Simulation summary

Calculations on Al1 Ga1 Hf1 Mo1 O8 (Cm) (-1.2% biaxial strain parallel to (010)) with GLLB-SC (remark: doubtful) yield a directional harmonic mean hole mass ⟨1/mh*⟩⁻¹ of 6.511 m_e.
Experimentally, Lu3NbO7 (alloy, Fm-3m) has a band gap of 3.8 eV (absorption edge in optical transmission). With revTPSS, we obtain for Lu3NbO7 (Cmcm) a theoretical Eg of 2.85 eV.
With PBE+U, we obtain for Co1 Cr1 Ni1 O4 (Imma) a largest atomic spin magnetic moment of 2.920 μ_B.
With GGA-PBE, we obtain for ε-FeSi-type NiSi (+2% biaxial strain parallel to (001), zero out-of-plane strain) a density of states N(E) averaged over approximately EF ± 0.2 eV of 0.369 states/eV per atom, a strain energy of 9.734 meV per atom and an average in-plane stress (σxx + σyy)/2 (tensile > 0) of 6.689 GPa.
With GGA-PBE, we obtain for ordered Cd0.5Zn0.5O (R-3m) a polycrystalline transverse sound velocity of 2.897 km s⁻¹ and a Debye temperature from elastic constants of 426.3 K.
Calculations on C1 Hf5 N4 (R-3m) (+1.5% biaxial strain parallel to (0001)) with SevenNet-0 (machine-learned potential) yield a strain energy of 5.935 meV per atom and an average in-plane stress (σxx + σyy)/2 (tensile > 0) of 5.284 GPa.
With GGA-PBEsol, we obtain for Al1 Cu4 In3 O8 (C2/m) (+1.5% biaxial strain parallel to (001), zero out-of-plane strain) a strain energy of 6.083 meV per atom and an average in-plane stress (σxx + σyy)/2 (tensile > 0) of 5.296 GPa.
Calculations on Ga4 S1 Se7 Tl4 (P3m1) with vdW-DF-cx (remark: doubtful: it includes the strain energy of another functional's geometry) yield a ΔEf of -0.30 eV per atom.
With revTPSS, we obtain for ordered Mg0.8Zn0.2O (I4/m) an electron effective mass of 0.31 m_e.
Calculations on As1 In1 O4 (P3121) with PBE+D3(BJ) yield a theoretical Eg (direct) of 2.591 eV.
With HSE06@PBE, we obtain for Ba1 C1 Cl1 N1 Te1 (P21/m) (-1.2% biaxial strain parallel to (100)) a theoretical Eg (direct) of 3.440 eV.
With DFT-LDA, we obtain for As1 B3 N1 P1 (P3m1) a theoretical Eg (direct) of 0.410 eV.
Calculations on IrPt2PdSi4 (Pm) with GGA-PBEsol yield a density of states N(E) averaged over approximately EF ± 0.2 eV of 0.240 states/eV per atom.
With r²SCAN, we obtain for Ca2BiTaO6 (I4/m) a directional harmonic mean hole mass ⟨1/mh*⟩⁻¹ of 0.466 m_e.
With PET-OMat-S (machine-learned potential), we obtain for Nb1 O10 Ta1 V2 (Pm) (-0.5% biaxial strain parallel to (100)) a cell volume per atom of 16.4 Å³ per atom.
With PBE+D3(BJ), we obtain for stannite Cu2CdSnS4 (I-42m) a cell volume per atom of 21.2 Å³ per atom.
Calculations on an atomically thin sheet of Ga1 Te1 with GGA-PBEsol yield an average nearest-neighbor distance ⟨dNN⟩ of 2.546 Å, a thickness excluding van der Waals radii of 4.979 Å, a lattice parameter a of 4.049 Å and an average Te-site bond length (3 nearest neighbors) of 2.663 Å.
In experiments on NiAs2 (β, rammelsbergite, marcasite type, Pnnm), the band gap is 0.05 eV (ceramic, approximate thermal gap from 400-500 K data, sintered sample, resistivity versus temperature). Calculations on NiAs2 (C2/c) with GW (G₀W₀@PBE) (remark: doubtful: the k-points may have missed a band edge, or a crossing of bands) yield a theoretical Eg (direct) of 0.731 eV.
Calculations on CuAlCr4S8 (F-43m) (-1.5% biaxial strain in the (001) plane) with GGA-PBE yield a ρ of 3.788 g/cm3, an average nearest-neighbor distance ⟨dNN⟩ of 2.307 Å, a minimum first-shell coordination distance d_min of S of 2.284 Å, a first-shell S bond distance (max.) of 2.458 Å and an ε⊥ (normal to the (001) plane) of 1.399 %.
With LAK, we obtain for Cu1 Ni1 Ti1 W1 (P4mm) (remark: doubtful: it includes the strain energy of another functional's geometry) a ΔEf of 0.13 eV per atom.
With GGA-PBEsol, we obtain for ordered In0.5Ga0.5P (P3m1) (-1.5% biaxial strain parallel to (0001)) a lattice parameter a of 3.927 Å, a lattice constant c of 13.29 Å, a ρ of 4.612 g/cm3, an average nearest-neighbor distance ⟨dNN⟩ of 2.407 Å, a minimum first-shell coordination distance d_min of In of 2.475 Å and a first-shell In bond distance (max.) of 2.539 Å.
Calculations on Al8 As1 P1 Sb6 (Amm2) (+5.4% shear, axes [001] and [100]) with mBJ yield a theoretical Eg (direct) of 1.345 eV.
Experimentally, NaF (Fm-3m) has a highest zone-centre phonon of 250.5 cm⁻¹. Calculations on rocksalt NaF with MACE-MPA-0 (machine-learned potential) (remark: without LO-TO splitting) yield a highest phonon wavenumber at q = 0 (without LO–TO splitting) of 204 cm⁻¹.
When unstrained La1 Ru3 Si2 (P6/mmm) is measured, a = 5.676, c = 3.558 Å (powder XRD at room temperature). With GGA-PBEsol, we obtain for La1 Ru3 Si2 (P6/mmm) (-2.4% biaxial strain parallel to (0001)) a lattice parameter a of 5.490 Å, a lattice constant c of 3.672 Å, a ρ of 8.631 g/cm3, an average nearest-neighbor distance ⟨dNN⟩ of 2.550 Å, a minimum first-shell coordination distance d_min of Ru of 2.426 Å and a first-shell Ru bond distance (max.) of 2.426 Å.